Computed values

Crystal  Space group  Case  experiment  Theory  Remark  Result
CdC₂N₂Se₂  C2/c  -  -  r2SCAN  without LO-TO splitting  highest Γ-point phonon frequency 2083 cm-1
Ca4SeTe3  Cmmm  -3% uniaxial strain along [010]  -  PBEsol  without LO-TO splitting  highest Γ-point phonon frequency 251 cm-1
WP₂  Immm  on the lattice of TaP2  -  PBEsol  -  mean density of states in a window of roughly ±0.2 eV centred on E_F 0.534 states/eV per atom; polarization-averaged intraband plasma energy 3.739 eV; direction-averaged ρλ 15.40 10⁻¹⁶ Ω m²
Ba₂H₃Br  P3̄m1  -  -  PBEsol  -  lowest optical-branch frequency at the BZ center (negative for an imaginary mode) 71.69 cm-1; average electronic part of the relative permittivity 4.590; direction-averaged n(0) 2.142; Δn (n_e − n_o) -0.129
Ni₅SiAs  P4/mmm  -1% uniaxial strain along [001]  -  PET-OMat-S (machine-learned potential)  -  cell volume per atom 11.8 Å³/atom
TaTe₂H  R3m  -  -  r2SCAN+D3(BJ)  -  cell volume per atom 20.5 Å³/atom
InPt₂Zr  Fm3̄m  -  -  mBEEF  -  ΔE_f -0.92 eV per atom
NbVN2  Pmc21  -  -  r2SCAN+D3(BJ)+SOC  -  cell volume per atom 9.6 Å³/atom
VTiC  I4₁md  -  -  PBEsol  -  bulk modulus 180 GPa
Sr2ZnGa3  Pmm2  -  -  HSE06  -  mean density of states in a window of roughly ±0.2 eV centred on E_F 0.435 states/eV per atom
CuIr₂Sc₃  P4/mmm  -  -  vdW-DF3-opt1  -  cell volume per atom 16.4 Å³/atom
Cd₂CaAs₂  I4/mmm  on the lattice of CaAg2As2  -  r2SCAN+SOC  -  mean density of states in a window of roughly ±0.2 eV centred on E_F 0.201 states/eV per atom
Ga₂Pd₂HfLa  P3̄m1  -  -  PBEsol  -  room-temperature resistivity 78.4 μΩ·cm
Co2GaBiO6  R3  -  -  PBEsol  not the ground state  magnetic moment 0.34 μB per atom
Li3IrO4  Cmmm  -  -  AM05+SOC  not the ground state  magnetic moment 0.01 μB per atom
Te  R3̄  -  Te (P3121): volume 33.99 Å³/atom (diffraction)  PBEsol  doubtful: two programs disagree under PBEsol  cell volume per atom 32.9 Å³/atom
Cu2ZrBi2  P-3m1  -  -  LDA  -  lowest optical-branch frequency at the BZ center (negative for an imaginary mode) 58.56 cm-1
AuRu  P4/nmm  on the lattice of NiAu  -  PBEsol+DMFT  -  calculated band gap 0.00 eV
InBPAs  Pmm2  -  -  HSE06  doubtful  calculated smallest direct gap 0.671 eV
Na2CuNbS4  I-42m  -  -  PET-OMat-S (machine-learned potential)  -  bulk modulus 38 GPa
InAl3P4  Amm2  at 6 GPa  -  LDA  -  cell volume per atom 19.9 Å³/atom
Ni2AgAl3  P4/mmm  -  -  HSE12  -  mean density of states in a window of roughly ±0.2 eV centred on E_F 0.216 states/eV per atom
Be₄Na₄AsP₃  I4mm  at 3 GPa  -  MVS  -  calculated band gap 2.20 eV
HfSn4S6Se4  P3m1  +1.5% biaxial strain in the (0001) plane, other dimensions held  -  PET-OMat-S+D3(BJ) (machine-learned potential)  -  lowest optical-branch frequency at the BZ center (negative for an imaginary mode) 13.71 cm-1
ordered Ge₀.₂₅Si₀.₇₅  R3̄  +0.5% biaxial strain in the (0001) plane  -  GFN1-xTB (tight binding)  -  cell volume per atom 20.9 Å³/atom
AlIn₂Ir₃  P4/mmm  -  -  PBEsol  -  lowest optical-branch frequency at the BZ center (negative for an imaginary mode) 63.06 cm-1
CdHg3Te4  I-42m  +6.75% shear strain between [001] and [110]  -  PET-OMat-S (machine-learned potential)  -  strain energy 10.64 meV per atom; shearing stress (τ) 1.330 GPa
Ta2W2Cu  I4/mmm  -  -  MACE-MPA-0 (machine-learned potential)  -  maximum phonon frequency at Γ (simulation cell) 168.8 cm-1
ScGaCu₂Te₄  I4̄  -  -  LDA  -  cell volume per atom 27.2 Å³/atom
Cs₂AsOF₅  I4mm  -  -  PBEsol  doubtful  hole eff. mass (directional harmonic avg.) 3.275 m0
Pb4SSe2Te  P4/mmm  -  -  PBEsol  -  Hill shear modulus 28.14 GPa; Young's modulus E in the Hill approximation 71.46 GPa; C11 88.46 GPa; C12 57.29 GPa; C13 10.58 GPa; C33 132.0 GPa
Heusler Co₂FeGe  -  -  saturation moment per atom 1.42 μB (polycrystal, saturation magnetisation at 5 K)  PBEsol  -  magnetic moment 1.35 μB per atom